| crystal | symmetry | system | method | remark | result | measured |
|---|---|---|---|---|---|---|
| InYN2 | P4/mmm, tetragonal | (110) surface plane, slab thickness = 4.8 Å | PBEsol | doubtful | density of states within about 0.2 eV of the Fermi energy 0.108 states/eV per atom | - |
| gallium phosphide (GaP) | - | thin film exposing the (11-20) face, with a thickness of about 8 Å | r2SCAN+rVV10 | - | computed direct band gap 2.191 eV | - |
| CdAg2Li | Fm-3m, cubic | (110) surface plane, slab thickness = 9.4 Å | PBE+D3 | - | work function φ 3.94 eV | - |
| ordered Ta0.5Nb0.5N | P-6m2, hexagonal | neutral vacancy on the N sublattice (VN), supercell size: 36 atoms, reference: pure elements | PBEsol | doubtful: it includes the strain energy of another functional's geometry | E_f 4.87 eV | - |
| Mg3AsP | Cmme, orthorhombic | - | PBEsol | - | enthalpy of formation -0.46 eV per atom | - |
| MoSi3C4 | P3m1, trigonal | (11-20) surface plane, slab thickness = 4.6 Å | PBEsol | - | average nearest-neighbour interatomic distance 1.834 Å; slab thickness d between the centres of the outermost atoms 3.290 Å; shortest interatomic distance 1.766 Å | - |
| Hg6STe5 | P3m1 | neutral S-on-Hg antisite (site 1 of 6), 36-atom cell | PBEsol | doubtful: the moment doesn't fit the electron count, so bands are partly filled on this k-mesh | net spin magnetic moment per cell 1.784 Bohr magnetons; maximum site-projected spin moment 0.379 Bohr magnetons | - |
| scandium aluminate (ScAlO3) | R32, rhombohedral | - | PBEsol | - | enthalpy of formation -3.32 eV per atom | - |
| Sn4Au | C2/c, monoclinic | neutral vacancy on the Au sublattice (VAu), 30 atoms per supercell | r2SCAN | - | density of states within about 0.4 eV of the Fermi energy 0.408 states/eV per atom | - |
| Ag | - | (0001) film, about 7 Å thick | r2SCAN | - | density of states within about 0.2 eV of the Fermi energy 0.287 states/eV per atom | - |
| Y2GeSiO7 | Cm, monoclinic | N on the O site (NO) (site 1 of 5), 1 in every 21 substituted | r2SCAN+rVV10 | doubtful: it includes the strain energy of another functional's geometry | substitution energy E_sub 5.08 eV | - |
| δ′-dititanium nitride | I4_1/amd, tetragonal | neutral H interstitial defect (H_i), 30-atom supercell, Ti-rich conditions | LDA | doubtful: it includes the strain energy of another functional's geometry | E_f -1.03 eV | - |
| ordered LiGaSi0.5Ge0.5 | P-4m2, tetragonal | - | optB86b-vdW | - | computed VBM–CBM gap 0.00 eV | - |
| Zn2CdO3 | Imm2, orthorhombic | - | r2SCANh+D4 | - | computed largest energy gap near the Fermi level 1.396 eV; computed gap between the highest occupied and lowest unoccupied levels 1.396 eV | - |
| ordered In0.5Al1.5O3 | R3, rhombohedral | Sn on the Al site (SnAl) (site 3 of 3), 1 in every 12 substituted | PBEsol | - | substitution energy E_sub 6.26 eV | - |
| CaSrAsBr | P4/mmm, tetragonal | - | PET-OMAD-S+D3(BJ) (machine-learned potential) | - | G_VRH 25.69 GPa; polycrystalline Young's modulus (Hill) 63.23 GPa; C11 66.11 GPa; C12 40.82 GPa; C13 4.08 GPa; C33 123.0 GPa | - |
| bismuth oxyselenide (Bi2O2Se) | I4/mmm, tetragonal | (101) surface plane, slab thickness = 7.5 Å | LDA | doubtful: it includes the strain energy of another functional's geometry | surface energy 0.58 J/m^2 | - |
| B3 titanium carbide | - | (110) surface plane, slab thickness = 14.9 Å | HSE06 | - | ionization potential 3.91 eV | - |
| Fe6LiSi3Ge | R3m, rhombohedral | - | PW91 | - | net magnetic moment μ 0.81 μ_B/atom | - |
| GST124 (GeSb2Te4) | R-3m, rhombohedral | neutral vacancy on the Te sublattice (VTe) (next to 3 Ge and 3 Te), 28 atoms per supercell | PBE | - | density of states within about 0.4 eV of the Fermi energy 0.491 states/eV per atom | - |
| monoclinic zirconia | P2_1/c, monoclinic | (001) surface plane, slab thickness = 5.2 Å | PBE | - | computed VBM–CBM gap 4.04 eV | bulk ZrO2 (P21/c): band gap 5.5 eV |
| SnV2NbO8 | Immm, orthorhombic | - | r2SCAN | - | net magnetic moment μ 0.25 μ_B/atom | - |
| Al6As5P | P31m | (10-10) surface, 12.1 Å film | r2SCAN+D3(BJ)-ATM | - | ionization potential 5.73 eV | - |
| ordered Cd0.5Zn0.5Se | Cm, monoclinic | (010) surface plane, slab thickness = 6.2 Å | LDA | - | ionization potential 5.96 eV | - |
| L11 CuNi | - | neutral H interstitial defect (H_i), 32 atoms per supercell | r2SCAN | - | maximum site-projected spin moment 0.334 Bohr magnetons | - |
| WK2Br5Cl | I4mm, tetragonal | - | PBE | - | enthalpy of formation -1.12 eV per atom | - |
| MgZn3O4 | Amm2 | - | PBE | - | lattice constant a 3.295 Å; lattice constant b 7.928 Å; lattice parameter c 7.903 Å; crystal density 4.576 g/cm3; average nearest-neighbour interatomic distance 1.970 Å; shortest interatomic distance 1.962 Å | - |
| W4SSe7 | Cm | - | HSE06@PBE | - | computed direct band gap 1.837 eV | - |
| ordered Mg0.25Cd0.25Zn0.5S | P3m1, trigonal | (11-20) surface plane, slab thickness = 5.9 Å | revPBE | - | computed direct band gap 2.696 eV | - |
| LiNbO3-type manganese metastannate | - | Bi on the Sn site (BiSn), 1 in every 8 substituted | PBEsol | - | net spin magnetic moment per cell 0.991 Bohr magnetons; maximum site-projected spin moment 3.917 Bohr magnetons | - |
| NiCoHfSi2 | I-4m2, tetragonal | (100) surface plane, slab thickness = 5.5 Å | PBEsol | - | net magnetic moment μ 0.06 μ_B/atom | - |
| AuLa | Cmcm, orthorhombic | Y on the La site (YLa), 8.33% Y-doped, under -0.5% (001) epitaxial strain | PBEsol | - | density of states within about 0.4 eV of the Fermi energy 0.821 states/eV per atom | - |